Calculated properties

formula  space group  theory  remark  result  observed
Hf4InN3  #194  r2SCAN+D3(BJ)-ATM  -  average DOS within approximately ±0.4 eV of the Fermi level 0.228 states/eV per atom  -
m-HfO2  -  DFT-r2SCAN  -  unit-cell edge length a 5.114 angstrom; lattice constant b 5.182 angstrom; lattice parameter c 5.295 angstrom; conventional unit-cell parameter β 99.47 degrees  a = 5.116, b = 5.172, c = 5.295 Å (on the paper's own axes)
La3YPtCu3  #25  DFT-PBEsol  -  average DOS within approximately ±0.4 eV of the Fermi level 0.888 states/eV per atom; G_Hill 16.56 GPa; Young's modulus E in the Hill approximation 45.56 GPa; Γ-point frequency of the computational cell's topmost phonon branch 156.2 cm^-1; energy relative to the composition-weighted average of Y4PtCu3 and La4PtCu3 in their Pmm2 forms 5.023 meV atom⁻¹; Hill-averaged Poisson ratio 0.375  -
InBi2Te4  #166  DFT (LDA)  doubtful: it includes the strain energy of another functional's geometry  formation energy per atom -0.21 eV/atom  -